formula; space group; system; method; remark; result; experiment
LaGe2NbO8; I-4; -; r2SCAN; -; "unit-cell parameter a 4.929 angstrom; length of lattice vector c 11.21 angstrom"; -
MgAc2O4; I4/mmm; P(O) (next to 2 Mg), substituted fraction x = 1/20; r2SCAN; -; "net spin magnetic moment per cell 1 μB; largest atomic spin magnetic moment 0.397 μB"; -
Ir2Zn2B; P4/mbm; (100) surface, 8.5 Å thick film; PBEsol; -; calculated Eg 0.00 eV; -
wolframite-type GaTaO4; P2/c; Bi(Ga), substituted fraction x = 1/4; HSE06; -; "calculated largest energy gap near the Fermi level 3.760 eV; calculated HOMO-LUMO gap 3.760 eV"; undoped GaTaO4 (P2/c): band gap = 4.61 eV (powder, diffuse reflectance)
CaBi2S4; R-3m; ultrathin sheet, 1L nanosheet; r2SCAN+D3(BJ); -; E_vac − E_CBM 4.73 eV; -
LaAgO; P4/nmm; (100) surface, 12.0 Å thick film; PBEsol; -; γ_surf 0.70 J/m^2; -
V2O5; C2/m; -; r2SCAN+D3(BJ); -; formation energy from the elements -2.45 eV per atom; V2O5 (Pmmn): formation enthalpy = -1558 kJ/mol (298 K)
LuAlO3; Imma; Pb(Al), substituted fraction x = 1/8; HSE06; -; "calculated largest energy gap near the Fermi level 2.325 eV; calculated HOMO-LUMO gap 1.110 eV; net spin magnetic moment per cell 1 μB; largest atomic spin magnetic moment 0.320 μB"; -
CaNi2P2O8; R-3; V(O)^{×} (3-fold site), periodic cell with 52 atoms; r2SCAN; doubtful: a label or description may not fit the structure that was computed; mean outward NN displacement Δr around the defect -0.405 angstrom; -
MoRuGe4; P21/m; -; PET-OMAD-S (machine-learned potential); -; formation energy from the elements -0.19 eV per atom; -
LiInRh4O8; F-43m; V(O)^{×} (next to 1 In and 3 Rh), periodic cell with 28 atoms; HSE06; -; "calculated largest energy gap near the Fermi level 2.107 eV; calculated HOMO-LUMO gap 2.107 eV"; -
V4N3; I4/mmm; (100) surface, 8.1 Å thick film; HISS; -; workfunction 3.31 eV; -
CoSeBr; C2/m; ultrathin sheet, N = 4 layers; r2SCAN+rVV10; -; E_vac − E_CBM 4.75 eV; -
YbZn2As2; P-3m1; V(Yb)^{×}, pure-element reservoirs, 30-atom supercell; HSE06; doubtful: it includes the strain energy of another functional's geometry; formation energy E_f 3.98 eV; -
NbIrNi4; F-43m; neutral Ir vacancy, 24-atom cell, from the pure elements; AM05; doubtful: it includes the strain energy of another functional's geometry; formation energy E_f 2.99 eV; -
HfSnGe2O8; Cmmm; (100) surface, 9.7 Å film; r2SCAN; -; E_vac − E_CBM 6.69 eV; -
Pd2InAl; P4/mmm; (110) surface, 4.3 Å thick film; r2SCAN+SOC; doubtful; electronic DOS in a window of about ±0.2 eV centered on the Fermi energy 0.526 states/eV per atom; -
Zr3Ti2Pt; Cmmm; -; MS-B86bl; -; electronic DOS in a window of about ±0.4 eV centered on the Fermi energy 1.167 states/eV per atom; -
ScAg8; I4/mmm; Sc(i)^{×}, Ag-rich environment, 27 atoms per supercell; MACE-MPA-0 (machine-learned potential); -; formation energy E_f 4.28 eV; -
AlBAs2; R3m; -; LDA; doubtful: it includes the strain energy of another functional's geometry; formation energy from the elements -0.02 eV per atom; -
La3ZnIn2; P4/mmm; (101) surface, 10.8 Å thick film; r2SCAN+rVV10+SOC; -; calculated Eg 0.00 eV; -
Sn3Si4Ge7; Imm2; neutral Si-on-Sn antisite (site 1 of 3), 28-atom cell, from the pure elements; PET-OMAD-S (machine-learned potential); -; formation energy E_f -0.10 eV; -
Sn4Ge11Si; P3m1; V(Ge)^{×} (site 9 of 11), pure-element reservoirs, 48-atom supercell; r2SCAN; doubtful: a label or description may not fit the structure that was computed; formation energy E_f 1.43 eV; -
Fe4Pt2Pd; I4mm; -; r2SCAN; -; magnetic moment per atom 1.72 Bohr magnetons per atom; -